First-principles data

## SrHfV₂O₈ (#12), -1.5% uniaxial strain along [001]
DFT-PBEsol results
volume: 15.2 Å³ per atom

## Zr₃NbC₄ (#65)
DFT-HSE06 results
volume: 12.4 Å³ per atom

## NiAu₃ (#194)
OFR2 results
volume: 15.5 Å³ per atom

## Ti₂ZrS₄Se₂ (#156), -0.5% biaxial strain in the (0001) plane
r2SCAN+D3(BJ) results
volume: 21.0 Å³ per atom

## Al₈C₂S₇O (#8)
DFT (LDA) results
volume: 17.9 Å³ per atom

## PbSnSSe (#166), -3% biaxial strain in the (0001) plane
DFT-HSE06 results
volume: 26.1 Å³ per atom

## PdSn₂ (#58)
DFT-PBEsol results
volume: 22.1 Å³ per atom
lab value: PdSn2 (I41/acd): volume 21.37 Å³/atom (diffraction)

## KAuP₂ (#8)
DFT-r2SCAN results
volume: 26.2 Å³ per atom

## Ir7Cu (Fm-3m)
PET-OMat-S (machine-learned potential) results
volume: 14.3 Å³ per atom

## Ag₂CuPSe₄ (#82)
MS-PBEl results
volume: 23.6 Å³ per atom

## AgAuSn (#166)
AM05 results
volume: 21.0 Å³ per atom

## Nb₄B₂SnTe (#187)
DFT-PBEsol results
volume: 16.2 Å³ per atom

## KSiH3 (P21/m)
DFT-PBEsol results
volume: 15.2 Å³ per atom
lab value: KSiH3 (Pnma): volume 16.26 Å³/atom (diffraction)

## In₂GaN₃ (#156)
DFT-HSE06 results
volume: 14.1 Å³ per atom

## AsSeCl (#156), at 2 GPa
PET-MAD-S 1.6+D3(BJ) (machine-learned potential) results
volume: 22.4 Å³ per atom

## half-Heusler YPdSb (#216), -3.6% biaxial strain in the (001) plane
MS1 results
volume: 22.5 Å³ per atom

## RhPdZnAl (#99), at 6 GPa
DFT-HSE06 results
volume: 13.2 Å³ per atom

## B2 CsBr
DFT (LDA) results
volume: 35.3 Å³ per atom

## Li₂ScTlS₂Se₂ (#1), -1.5% uniaxial strain along [010]
PET-MAD-S 1.6 (machine-learned potential) results
volume: 24.9 Å³ per atom

## W₃SiGe₅ (#5)
r2SCAN+D3(BJ) results
volume: 14.6 Å³ per atom

## beta-SnTe
MS2 results
volume: 30.9 Å³ per atom
lab value: volume 31.11 Å³/atom (diffraction)

## ilmenite NaNbO₃
DFT-PBEsol results
volume: 12.8 Å³ per atom
lab value: volume 12.83 Å³/atom (diffraction)

## In₄Al₃As₂Bi₅ (#160)
DFT-PBEsol results
volume: 32.5 Å³ per atom

## LaAl₂Si₂ (#164), +2% biaxial strain in the (0001) plane
DFT-PBEsol results
volume: 21.7 Å³ per atom